Calculated properties

HSE06 run on CuAu3Ag2In4Sn2 [Fmm2] finished: atomic volume = 22.6 Å^3/atom
SevenNet-l3i5 (machine-learned potential) run on V2IrTe6 [C2/m] finished: atomic volume = 25.8 Å^3/atom
r2SCAN run on Na2CuN [P4/mmm] finished: atomic volume = 20.9 Å^3/atom
PBEsol run on CaRhP [I4_1md] finished: atomic volume = 18.7 Å^3/atom
PBEsol run on Ti6MoCo5 [Cmmm] finished: atomic volume = 13.0 Å^3/atom
r2SCAN run on Hf2TiN2 [C2/m] finished: atomic volume = 13.0 Å^3/atom
PBEsol run on LuScNi2Ga4 [Amm2] finished: atomic volume = 15.5 Å^3/atom
PBEsol run on Na2CrO4 [I-42m] finished: atomic volume = 17.6 Å^3/atom [expt.: Na2CrO4 (Cmcm): volume 13.84 Å³/atom (diffraction)]
PBEsol run on Cu3Se2Cl2 [I2_13] finished: atomic volume = 21.7 Å^3/atom
r2SCAN+rVV10 run on SnSiBi2Te6 [P31m] finished: atomic volume = 34.9 Å^3/atom
HSE06+D3 run on Li2Y2IBr7 [Cm] finished: atomic volume = 31.7 Å^3/atom
MACE-MPA-0 (machine-learned potential) run on V2Au [C2/m] finished: atomic volume = 14.6 Å^3/atom